DFT results

Calculations on NaNbO3 (sodium metaniobate) (R3m, No. 160) with HSE06 yield a calculated electronic band gap of 3.89 eV. Experiment gives NaNbO3 (perovskite, Pbcm) a band gap of 3.3 eV.
Calculations on cuprite red copper oxide ([001], [110] shear strain component = +4.5%) with HSE06 yield a calculated electronic band gap of 1.91 eV. In the lab, unstrained Cu2O (Pn-3m) shows a band gap of 2.0 eV (0 K).
With PBE, we obtain for Cd4SeTe3 (Cm, No. 8) ((100) biaxial strain, ε = -1.2%) a calculated electronic band gap of 0.42 eV.
Calculations on a sheet of MgZnPI (+3% uniaxial strain in its plane, at right angles to a shortest lattice vector, other dimensions held) with HSE06@PBE yield a calculated electronic band gap of 1.83 eV.
Calculations on Na3Sb (Pmm2) (+2.4% uniaxial strain along [010]) with RPBE yield a calculated electronic band gap of 0.00 eV. Measurements on unstrained Na3Sb (α, P63/mmc) find a band gap of 1.1 eV.
With PBE0@PBE, we obtain for Ge2N2O (Cmc21, No. 36) (uniaxial [001] strain of -1.5%, laterally clamped) a calculated electronic band gap of 5.16 eV.
With LDA, we obtain for Hg2Zn2S3Se (Pm, No. 6) (remark: doubtful: the gap is so narrow that the bands may be crossed or inverted) a calculated electronic band gap of 0.02 eV.
With GW (G0W0@PBE), we obtain for h-MgO (P63/mmc) (+1.5% uniaxial strain along [0001]) a calculated electronic band gap of 5.37 eV. Experimentally, unstrained MgO (NaCl type, Fm-3m) has a band gap of 8.0 eV.
With PBEsol, we obtain for Ga3AlO6 (R3) a calculated electronic band gap of 3.29 eV. Experiment gives Al0.5Ga1.5O3 (alloy, monoclinic beta, C2/m) a band gap of 5.15 eV (film, XPS energy loss onset).
With PBE, we obtain for KLaSn2O6 (P4/mmm, No. 123) a calculated electronic band gap of 1.55 eV.
Calculations on CaPbF4 (R-3m) (+2% biaxial strain in the (0001) plane) with GW (G0W0@PBE) yield a calculated electronic band gap of 7.07 eV.
With PBE, we obtain for Mg7ZnO8 (P2/m) (-1.5% biaxial strain in the (010) plane) a calculated electronic band gap of 3.76 eV.
Calculations on LiAlS2 (P3m1) (+1.5% biaxial strain in the (0001) plane) with HSE06 yield a calculated electronic band gap of 2.54 eV.
With LAK, we obtain for HfTiO4 (hafnium titanate) (Pc, No. 7) (ε_[001] = -0.75%, uniaxial) a calculated electronic band gap of 3.83 eV. Measurements on HfTiO4 (orthorhombic, Pbcn) find an optical gap of 3.42 eV (film, as deposited, indirect allowed transition, XPS Hf:Ti 0.48:0.52, optical absorption).
With HSE03, we obtain for KTi2TaO6 (P4mm, No. 99) (10 GPa) (remark: not the ground state) a calculated electronic band gap of 0.00 eV.
With HSEsol, we obtain for ScPb2TaO6 (Pmm2, No. 25) a calculated electronic band gap of 3.43 eV.